{"formula": "Ga3B5N6Sb2", "sg": "Pm", "case": "pressure: 7.5 GPa", "xc": "r2SCAN", "volume [Å³/atom]": 11.7}
{"formula": "MgCdTe2", "sg": "P4/mmm", "xc": "MACE-MPA-0 (machine-learned potential)", "volume [Å³/atom]": 28.1}
{"formula": "Mn2CoPt2Fe3", "sg": "Amm2", "xc": "PBEsol", "volume [Å³/atom]": 12.7}
{"formula": "rhombohedral LaNiO3", "case": "uniaxially strained by +1.2% along [1-100]", "xc": "SevenNet-0 (machine-learned potential)", "volume [Å³/atom]": 11.8, "lab value": "unstrained LaNiO3 (R-3c): volume = 11.30 Å³/atom (diffraction)"}
{"formula": "In2Fe2STe3", "sg": "P3m1", "xc": "rev-vdW-DF2", "volume [Å³/atom]": 28.4}
{"formula": "BaCd2", "sg": "P6/mmm", "xc": "PET-OMAD-S (machine-learned potential)", "volume [Å³/atom]": 30.9}
{"formula": "C4Cl4S3", "sg": "P-1", "xc": "r²SCAN+D3(BJ)", "volume [Å³/atom]": 20.7, "lab value": "volume = 21.18 Å³/atom (180 K, diffraction)"}
{"formula": "CdSe", "sg": "P63/mmc", "case": "started as C2/m", "xc": "rev-vdW-DF2", "volume [Å³/atom]": 27.7, "lab value": "CdSe (P63mc): volume = 28.05 Å³/atom (diffraction)"}
{"formula": "LaFCl2", "sg": "P63/mmc", "xc": "rev-vdW-DF2", "volume [Å³/atom]": 23.9}
{"formula": "ScGe2", "sg": "Cmcm", "xc": "HISS", "volume [Å³/atom]": 18.1}
{"formula": "Cr4VN3", "sg": "P63/mmc", "xc": "PET-OMat-S (machine-learned potential)", "volume [Å³/atom]": 9.9}
{"formula": "MgCoCl3I", "sg": "P1", "xc": "PBEsol", "volume [Å³/atom]": 30.6}
{"formula": "LaTa2Si2C", "sg": "P4/mmm", "xc": "PBEsol", "volume [Å³/atom]": 17.2}
{"formula": "BaTiAs2O8", "sg": "P-3", "case": "+3% equibiaxial strain in (0001)", "xc": "r2SCAN", "volume [Å³/atom]": 14.9}
{"formula": "Hf3Ru", "sg": "Pm-3n", "xc": "PET-MAD-S 1.6 (machine-learned potential)", "volume [Å³/atom]": 19.2}
{"formula": "Al7PSb6", "sg": "I-4m2", "case": "uniaxially strained by +0.5% along [100]", "xc": "PBEsol", "volume [Å³/atom]": 28.0}